First-principles data

At the PBE level, Cd2Ru2LaB [P4/mmm, No. 123] (+3% biaxial strain in the (001) plane) shows a calculated bandgap of 0.00 eV.
At the HSE06 level, Te2MoO9 [Cmmm, No. 65] shows a calculated bandgap of 1.30 eV.
At the GW (G0W0@PBEsol) level, cubic AlP (+1.5% biaxial strain in the (001) plane) shows a calculated bandgap of 2.14 eV. As measured, unstrained AlP (F-43m) has a band gap of 2.42 eV (298 K).
At the GW (G0W0@PBE) level, AlPS4 [P-42c, No. 112] (+3% biaxial strain in the (001) plane, other dimensions held) shows a calculated bandgap of 4.22 eV.
According to PBEsol, a sheet of SbVN2Cl2 (+1.6% biaxial strain in its plane) has a calculated bandgap of 0.00 eV.
According to PBEsol, V3Li3S5Se [Cm, No. 8] has a calculated bandgap of 0.00 eV.
According to HSE06@PBE, wurtzite-derived MgGeN2 (+3% biaxial strain in the (100) plane) has a calculated bandgap of 3.87 eV. Experiment gives MgGeN2 (Pna21) a band gap of 4.28 eV (film, optical transmittance).
At the r2SCAN level, NbZrGe4 [F222, No. 22] (on the lattice of TiNbGe4) shows a calculated bandgap of 0.00 eV.
At the PBE level, Sn2Cu3Au3 [P-6m2, No. 187] (-1% biaxial strain in the (0001) plane) shows a calculated bandgap of 0.00 eV.
At the GW (G0W0@PBE) level, SnO [Pmn2_1, No. 31] shows a calculated bandgap of 2.15 eV. Experiment gives SnO (P4/nmm) a band gap of 0.7 eV.
At the PBEsol level, PdPtNi6 [Pmm2] shows a calculated bandgap of 0.00 eV.
According to HSE06@PBE, ordered LiTa0.5Nb0.5O3 [R3, No. 146] (+0.75% biaxial strain in the (0001) plane) has a calculated bandgap of 5.99 eV.
At the PBE+D3(BJ) level, NbWS3Se [P3m1] (-2% biaxial strain in the (0001) plane) shows a calculated bandgap of 0.00 eV.
At the GW (G0W0@PBE) level, anduoite (RuAs2) (-1.5% uniaxial strain along [010]) shows a calculated bandgap of 0.82 eV. As measured, unstrained RuAs2 (Pnnm) has a band gap of 0.8 eV (powder, 300 K, optical reflectance).
According to PBE, GaIn2ScO6 [R3, No. 146] has a calculated bandgap of 2.21 eV.
According to LDA, ordered Bi2S1.5Te1.5 [Cm, No. 8] has a calculated bandgap of 0.43 eV. Measurements on Bi2S1.5Te1.5 (alloy, R-3m) find a band gap of 0.2 eV (ARPES at 10-80 K).
According to LDA, NaSr2SiI [P4mm] has a calculated bandgap of 0.00 eV.
According to PBEsol, YLaO3 [P3m1, No. 156] (at 2.5 GPa) has a calculated bandgap of 4.01 eV.
At the GW (G0W0@PBE) level, cubic TiO2 [Fm-3m, No. 225] shows a calculated bandgap of 2.26 eV. In experiments on TiO2 (phase not stated), the band gap is 3.0 eV (298 K).
According to PBEsol, ordered HgSe0.8Te0.2 [I-4m2, No. 119] (+2% uniaxial strain along [001]) has a calculated bandgap of 0.00 eV.
According to HSE06, ordered Cd0.5Zn0.5Se0.5Te0.5 [P3m1, No. 156] (+1.5% biaxial strain in the (10-10) plane) has a calculated bandgap of 1.39 eV.
At the PBE level, AlSc2N3 [C2/m, No. 12] (-1.5% uniaxial strain along [100]) shows a calculated bandgap of 0.39 eV.
According to HSE06@PBE, an isolated sheet of GaBiSe2Te (on the lattice of BiSbSe2Te) has a calculated bandgap of 0.78 eV.
According to HSE06@PBE, LiAsF6 [R-3] has a calculated bandgap of 7.81 eV.
At the HSE06@PBE level, powellite (MoCaO4) shows a calculated bandgap of 5.20 eV. Experimentally, it has a band gap of 3.87 eV (powder, optical band gap).
According to HSE06@PBE, PtHfS2Se2 [Pm, No. 6] (-2% uniaxial strain along [010]) has a calculated bandgap of 0.91 eV.
According to PBE, Zn3Bi [I4/mmm] has a calculated bandgap of 0.00 eV.
At the PBEsol level, CrTlS2 [R-3m, No. 166] (remark: not the ground state) shows a calculated bandgap of 0.00 eV.
At the HSE06@PBE level, MgZnSe2 [Cm] shows a calculated bandgap of 2.96 eV.
According to PBE, ordered Sn0.5Ge0.5Te [R3m, No. 160] (-1% biaxial strain in the (0001) plane) has a calculated bandgap of 0.16 eV.
At the PBE0 level, hexagonal Na3P [P6_3/mmc, No. 194] shows a calculated bandgap of 1.79 eV.
According to r2SCAN+rVV10, NbW3S7Se [Pm] has a calculated bandgap of 0.00 eV.